Simulation summary

[r²SCAN] WVSe4, 2D form: net magnetic moment μ = 0.16 μ_B/atom
[PW91] Mg2SnSiN4 in I-4, #82, neutral Sn self-interstitial (Sn_i), 32 atoms per supercell, pure elements as reference (remark: doubtful: it includes the strain energy of another functional's geometry): defect formation energy = 8.58 eV
[rVV10] VNbS4 in P-6m2, Ru substituting for Nb, 1 in 4: average DOS within approximately ±0.4 eV of the Fermi level = 0.351 states/eV per atom, degree of spin polarisation around EF = -21.68 %, net spin magnetisation per cell = 3.933 μB, largest single-site spin moment (m_max) = 0.866 μB
[r²SCAN+D3(BJ)] BiSbSe2Te in R3m, sheet, 1 layer (remark: doubtful): electron affinity = 4.19 eV
[AM05] Co3PdGeSi3 in R3, Zn substituting for Ge, 1 in 4 (remark: doubtful: it includes the strain energy of another functional's geometry): substitution energy E_sub = -0.44 eV
[GGA-PBE] Ge4H, 2D form, H → F in the outermost H layer: average distance from each atom to its closest neighbor = 2.195 Å, vertical distance between the top and bottom atoms = 14.16 Å, distance from a substituted site to the nearest host atom in the film = 1.763 Å
[PBE+D3(BJ)] BiSbSe3 in R3m, #160, neutral Sb vacancy defect (Vac_Sb), 35 atoms per supercell, pure elements as reference: defect formation energy = 2.30 eV
[r²SCAN] awaruite (FeNi3): average DOS within approximately ±0.4 eV of the Fermi level = 0.622 states/eV per atom, degree of spin polarisation around EF = -59.22 %, largest single-site spin moment (m_max) = 3.140 μB; vs measured: ordered moment 2.97 μB (for Fe, neutron diffraction)
[GGA-PBEsol] Ga2Al2As3P in Pm, #6: a = 6.522 Å, length of lattice vector b = 3.960 Å, unit-cell edge length c = 6.857 Å
[HSEsol] Mg2ZnO3 in P-3m1, #164, N substitutional on O (N_O) (next to 1 Mg and 4 Zn), 16.7% N-doped: theoretical largest eigenvalue gap in the neighborhood of the Fermi level = 2.295 eV, theoretical HOMO-LUMO energy gap ΔEHL = 0.000 eV, net spin magnetisation per cell = 0.999 μB, largest single-site spin moment (m_max) = 0.560 μB
[GGA-PBEsol] NbC in P63/mmc, #194: average DOS within approximately ±0.4 eV of the Fermi level = 0.490 states/eV per atom
[GGA-PBEsol] FeF2 in P42/mnm, #136, (001) face, t_film = 4.2 Å (remark: not the ground state): average DOS within approximately ±0.2 eV of the Fermi level = 0.500 states/eV per atom, degree of spin polarisation around EF = -100 %, largest single-site spin moment (m_max) = 3.434 μB
[GGA-PBE] NbMoN2 in P-6m2, #187, (11-20) face, t_film = 8.9 Å: average DOS within approximately ±0.2 eV of the Fermi level = 0.427 states/eV per atom
[revTPSS] t-ZrO2, (100) face, t_film = 16.3 Å (remark: doubtful: it includes the strain energy of another functional's geometry): surface energy = 1.28 J/m²; vs measured: ZrO2 (tetragonal, P42/nmc): mean surface energy 0.9 J/m² (nanostructure, surface enthalpy, nanocrystalline samples, area from XRD crystallite size, oxide melt solution calorimetry)
[GGA-PBEsol] La3InC in Pm-3m: average DOS within approximately ±0.4 eV of the Fermi level = 0.749 states/eV per atom
[GGA-PBE] ordered NbAs0.5P0.5 in Imm2, #44, (010) face, t_film = 3.4 Å: electron affinity = 4.79 eV